DFT results

Task: estimate the DFT (PBEsol) result for Ga2IrLi [Fm-3m, #225].
Answer: volume 14 Å^3/atom
In experiments on it, the volume is 13.53 Å³/atom (diffraction).

Task: estimate the MACE-MPA-0 (machine-learned potential) result for ordered ZnS0.5Se0.5 [P3m1, #156] (-1% (0001) biaxial strain).
Answer: volume 22 Å^3/atom